Computed values

Q: What does GGA-PBE give for Ta3CN2 (Imm2, No. 44) ([001]–[100] shear strain: +2.25%)?
A: The DOS near E_F (about ±0.4 eV) is 0.229 states/eV per atom.

Q: What does GGA-PBEsol give for LaAuAl3 (I4mm, No. 107) (at 3 GPa) (remark: without LO-TO splitting)?
A: The ω_max(Γ) is 367 cm-1.

Q: What does GGA-PBE give for Cd4SeTe3 (P-4m2, No. 115)?
A: The Debye temperature from elastic constants is 160.6 K.

Task: estimate the GGA-PBEsol result for BaCuF4 (Cmc2_1, No. 36) (+2% axial strain along [100] at fixed cross-section).
Answer: average nearest-neighbor distance 2.099 Å, smallest first-neighbour distance of copper 1.919 Å and distance from copper to the furthest atom in its first coordination sphere 2.229 Å

Task: estimate the GGA-PBE result for KAgF3 (I4/mcm, No. 140).
Answer: cell volume per atom 16.9 Å3/atom
In experiments on KAgF3 (Cmmm), the volume is 16.10 Å³/atom (diffraction).

Task: estimate the GGA-PBE result for GaAs ([110]–[001] shear strain: +2.25%) (remark: without LO-TO splitting).
Answer: ω_max(Γ) 255 cm-1
Experimentally, unstrained GaAs (F-43m) has a highest zone-centre phonon of 269 cm⁻¹ (far-infrared ellipsometry).

Q: What does LDA give for BaH2 (Pnma) (+2.4% uniaxial strain along [100], other dimensions held)?
A: The theoretical minimum direct energy gap is 3.107 eV.

Q: What does GGA-PBE give for CsTlAs2F12 (P-1, No. 2) (remark: doubtful)?
A: The m_h* (harmonic average over directions) is 7.944 mₑ.

Task: estimate the SevenNet-l3i5 (machine-learned potential) result for Li2TiO3 (C2/m) (C2/m order with 50% unlike pairs).
Answer: cell volume per atom 9.1 Å3/atom
Experimentally, Li2TiO3 (C2/c) has a volume of 8.86 Å³/atom (diffraction).

Q: What does r²SCAN give for Ba2SrTi3O9 (P4/mmm) (+0.5% uniaxial strain along [001])?
A: The cell volume per atom is 12.5 Å3/atom.

Q: What does GGA-PBEsol give for InAlPAs (Pmm2, No. 25) (ε_biax = +0.75% in the (001) plane)?
A: The E_strain is 0.787 meV/atom and the average in-plane stress (tensile positive) is 0.711 GPa.

Q: What does r²SCAN give for Sn2CdHgTe4 (Cm, No. 8) (remark: doubtful: it includes the strain energy of another functional's geometry)?
A: The formation energy from the elements is -0.23 eV per atom.

Q: What does GGA-PBEsol give for HfZr2TiO8 (C222, No. 21) ([010]–[100] shear strain: +3%)?
A: The average nearest-neighbor distance is 2.005 Å, the smallest first-neighbour distance of hafnium is 2.066 Å and the distance from hafnium to the furthest atom in its first coordination sphere is 2.075 Å.

Task: estimate the PET-MAD-S 1.6 (machine-learned potential) result for BaAlSiH (P3m1, No. 156) (ε_biax = -1.6% in the (0001) plane) (remark: without LO-TO splitting).
Answer: ω_max(Γ) 1293 cm-1

Task: estimate the LDA result for Sn3MoS2Se6 (P3m1).
Answer: DOS near E_F (about ±0.4 eV) 0.426 states/eV per atom

Q: What does PBE+D3 give for LiAlCl4 (P-42c)?
A: The theoretical minimum direct energy gap is 5.824 eV.